1. trigonal Ge2SbInS5 [No. 156]: rVV10 volume 23.0 Å³ per atom
2. Al2AsP [P3m1], P3m1 order with 17% unlike pairs: LDA volume 21.3 Å³ per atom
3. rhombohedral SnO2 [No. 155]: rigid-ion Morse (force field) volume 29.0 Å³ per atom [experiment: SnO2 (P42/mnm): volume 11.91 Å³/atom (diffraction)]
4. rhombohedral NiCo3Si4 [No. 146], -3% biaxial strain in the (0001) plane: GFN1-xTB (tight binding) volume 11.5 Å³ per atom
5. cubic NiSb3 [No. 204], -0.5% biaxial strain in the (110) plane: PBE volume 24.6 Å³ per atom
6. rhombohedral NbTaCN [No. 160], -1% biaxial strain in the (10-10) plane: PBE volume 11.0 Å³ per atom
7. HfNbN2 [C2/m], R-3m order: PET-OMAD-S (machine-learned potential) volume 10.9 Å³ per atom
8. trigonal CdY2Se4 [No. 156], at 0.5 GPa: PBE volume 33.7 Å³ per atom
9. orthorhombic WNb2CN2 [No. 46]: PBE volume 10.8 Å³ per atom
10. orthorhombic NiPtGe2 [No. 31]: PET-OMat-S (machine-learned potential) volume 15.5 Å³ per atom
11. monoclinic GeSiO4 [No. 5], at 4 GPa: PET-MAD-S 1.6 (machine-learned potential) volume 13.6 Å³ per atom
12. monoclinic Ta3SbO10 [No. 6], +2.25% uniaxial strain along [010]: PBE volume 14.4 Å³ per atom
13. ScBiO3 [I4/mcm]: PET-OMat-S (machine-learned potential) volume 15.5 Å³ per atom [experiment: ScBiO3 (C2): volume 13.73 Å³/atom (diffraction)]
14. Pd [Fm-3m]: GFN1-xTB (tight binding) volume 15.8 Å³ per atom [experiment: volume 14.75 Å³/atom (diffraction)]
15. In3As2Sb [I-4m2]: LDA volume 29.6 Å³ per atom
16. trigonal Zn2SSe [No. 156]: r²SCAN volume 21.1 Å³ per atom
17. orthorhombic CoTaSi2 [No. 47]: PBEsol volume 12.9 Å³ per atom
18. orthorhombic TiSnPb2O6 [No. 25]: PBEsol volume 13.1 Å³ per atom
19. rhombohedral Ni3TeO6 [No. 146], -2% biaxial strain in the (0001) plane: PBEsol volume 10.0 Å³ per atom [experiment: unstrained Ni3TeO6 (R3): volume 10.37 Å³/atom (292 K, diffraction)]
20. rhombohedral Hg2SeTe [No. 166], at 0.5 GPa: PET-OMat-S (machine-learned potential) volume 26.5 Å³ per atom
21. rhombohedral Bi8Te9 [No. 166], +0.75% biaxial strain in the (0001) plane: GFN1-xTB (tight binding) volume 30.9 Å³ per atom [experiment: unstrained Bi8Te9 (R-3m): volume 34.02 Å³/atom (diffraction)]
22. tetragonal Sn5PbBa4O15 [No. 123]: MACE-MPA-0 (machine-learned potential) volume 14.5 Å³ per atom
23. orthorhombic Sn3SiO8 [No. 65], +2% uniaxial strain along [001]: SevenNet-0 (machine-learned potential) volume 11.4 Å³ per atom
24. orthorhombic SiO2 [No. 33]: LDA volume 14.4 Å³ per atom [experiment: SiO2 (P3221): volume 12.56 Å³/atom (diffraction)]